We ran DFT (PBEsol) on M'-YTaO4 (space group P2/c) (-1.5% biaxial strain in the (100) plane) and found that its a-axis lattice constant is 5.154 Å, its lattice constant b is 5.341 Å, its c-axis length is 5.207 Å, its mass density is 7.785 g/cm3, its average nearest-neighbour interatomic distance is 1.974 Å and its shortest O–X distance (X in the first shell) is 1.874 Å. Experiment gives YTaO4 (M' monoclinic, P2/c) a = 5.295, b = 5.46, c = 5.108 Å (300 K, P2/a setting, powder XRD, on the paper's own axes) and a density of 7.55 g/cm³ (lightly doped phosphor).
We ran DFT-LDA on ordered NiBiS1.5Se1.5 (space group R3) (remark: doubtful: it includes the strain energy of another functional's geometry) and found that its ΔHf is -0.28 eV atom⁻¹.
When the indium gallium aluminum nitride In3Ga2AlN6 (space group P3m1) is calculated with GFN1-xTB (tight binding), the single-crystal elastic constant C44 is 28.94 GPa.
When Mg2Zn3O5 (space group Imm2) is calculated with mBJ, the directionally averaged hole effective mass (harmonic mean) is 1.520 mₑ.
When GeSn2N4 (space group P2_1/m) is calculated with AM05, the calculated band gap is 0.60 eV.
When the Pd-Ni compound PdNi7 (space group C2/m) is calculated with r2SCAN meta-GGA, the magnetization M is 0.70 μ_B/atom.
We ran revTPSS on InSb (space group P63/mmc) and found that its volume is 27.7 Å³ per atom. In experiments on InSb (F-43m), the volume is 33.98 Å³/atom (diffraction).
We ran SevenNet-0 (machine-learned potential) on Pb2ZrTiO6 (space group R3m) and found that its energy relative to the I4mm phase is 2.08 meV per atom.
When a 2D slab of BAs is calculated with DFT (PBEsol) (remark: without LO-TO splitting), the highest Γ-point phonon frequency is 831 cm-1.
When the Fe-Co-Ni compound Fe2CoNi (space group P4/mmm) (-1% biaxial strain in the (100) plane) is calculated with DFT (PBEsol), the volume is 11.0 Å³ per atom.
We ran PBE+D4 on BiSbSe3 (space group R3m) and found that its bulk modulus K is 43 GPa.
We ran Stillinger-Weber (force field) on ordered Cd0.5Hg0.5S0.5Te0.5 (space group P3m1) (-0.5% biaxial strain in the (0001) plane) and found that its E(ε) − E(0) is 0.415 meV per atom and its mean in-plane stress (negative in compression) is -0.454 GPa.